Simulation summary

CrVO$_{3}$ [#155]
functional: PBE
net moment: 0.00 μB per atom

AlB2-type ErSi$_{2}$, biaxial ε$_{∥}$ = -3%, (0001) plane
functional: PBEsol
lattice constant a: 3.904 Å
lattice constant c: 3.919 Å
density: 7.171 g/cm³
mean distance to the nearest neighbour: 2.498 Å
shortest distance from Si to its first shell of neighbours: 2.254 Å
longest distance from Si to its first shell of neighbours: 2.254 Å
measured: unstrained ErSi2 (P6/mmm): density 7.257 g/cm³ (X-ray); unstrained ErSi2 (hexagonal, AlB2 type, P6/mmm): a = 3.799, c = 4.09 Å (Si-deficient, also given as ErSi1.7)

TaVC2 [P-6m2], at 3 GPa
functional: r2SCAN+rVV10
volume: 9.9 Å³ per atom

SrAl$_{2}$HfO$_{6}$ [#123]
functional: PBEsol
remark: doubtful: it includes the strain energy of another functional's geometry
energy of formation: -2.98 eV per atom

TiTa$_{2}$Nb$_{2}$N$_{5}$ [#160], at p = 4 GPa
functional: PET-OMAD-S (machine-learned potential)
volume: 10.1 Å³ per atom

Sr$_{2}$ZrHfO$_{6}$ [#123]
functional: HSE06
calculated band gap: 4.96 eV

YAgGe [#189]
functional: LDA
remark: doubtful: the k-mesh, or the interpolation on it, may be too coarse
density of states within about 0.2 eV of the Fermi level: 0.143 states/eV per atom

CoCuAl$_{4}$ [#123]
functional: revPBE
density of states within about 0.2 eV of the Fermi level: 0.500 states/eV per atom

CoPt$_{3}$Si$_{4}$ [#6], biaxial ε$_{∥}$ = +1.5%, (001) plane
functional: PBEsol
density of states within about 0.2 eV of the Fermi level: 0.265 states/eV per atom
energy relative to the unstrained cell: 6.396 meV/atom
mean in-plane stress, positive in tension: 4.796 GPa

AgBr, sheet
functional: PBEsol
ionization potential: 6.32 eV

LaRhIn$_{5}$ [#123]
functional: PBEsol
volume: 23.5 Å³ per atom

Ta2O5 [Cmmm]
functional: PBEsol
longest distance from Ta to its first shell of neighbours: 2.195 Å

Pb$_{3}$HfZrNbO$_{9}$ [#156]
functional: MACE-MPA-0 (machine-learned potential)
lowest optical phonon at the zone centre (negative if imaginary): 18.91 cm⁻¹

GaAlO$_{3}$ [#148], (10-10)-plane biaxial strain: +2.4%, cell clamped out of plane
functional: PBE
calculated band gap: 3.18 eV
measured: GaAlO3 (alloy, R-3c): band gap 6.45 eV (film, XPS energy-loss onset)

Hf$_{3}$Zr$_{3}$Ti$_{2}$O$_{16}$ [#5], biaxial ε$_{∥}$ = -1%, (010) plane
functional: SevenNet-l3i5 (machine-learned potential)
energy relative to the unstrained cell: 2.158 meV/atom
mean in-plane stress, positive in tension: -3.148 GPa

cubic GaSb, biaxial ε$_{∥}$ = +2.4%, (110) plane
functional: MACE-MPA-0+D3(BJ) (machine-learned potential)
volume: 29.7 Å³ per atom

ε-FeSi-type NiSi, biaxial ε$_{∥}$ = +2.4%, (001) plane
functional: PBEsol
density: 6.371 g/cm³
mean distance to the nearest neighbour: 2.329 Å
shortest distance from Ni to its first shell of neighbours: 2.329 Å
longest distance from Ni to its first shell of neighbours: 2.485 Å
strain normal to the (001) plane: -3.308 %
measured: unstrained NiSi (Pnma): density 5.99 g/cm³

Tl$_{2}$BiAsSnS$_{6}$ [#143], in the K$_{2}$BiAsSnS$_{6}$ lattice
functional: r2SCAN
hole mass (harmonic mean over directions): 1.119 m_e

Rb2CaH2Cl2 [P4/mmm]
functional: LDA
energy of formation: -1.40 eV per atom

FeCuSi2 [Pmn21]
functional: rSCAN
net moment: 0.25 μB per atom

MoAg [R-3m]
functional: PBEsol
remark: without LO-TO splitting
top optical phonon: 203 cm⁻¹

TaW$_{2}$CN$_{2}$ [#187]
functional: PBE
volume: 10.6 Å³ per atom

inverse perovskite Ba$_{3}$PbO
functional: CHGNet 0.3.0 (machine-learned potential)
shear modulus (Hill average): 8.94 GPa
Young's modulus (Hill average): 24.57 GPa
elastic constant C11: 50.77 GPa
elastic constant C12: 23.61 GPa
elastic constant C44: 6.71 GPa
Poisson's ratio (Hill average): 0.375

alpha-Ta2C [P-3m1], +2.4% biaxial strain in the (0001) plane
functional: PET-MAD-S 1.6 (machine-learned potential)
energy relative to the unstrained cell: 24.01 meV/atom
mean in-plane stress, positive in tension: 11.52 GPa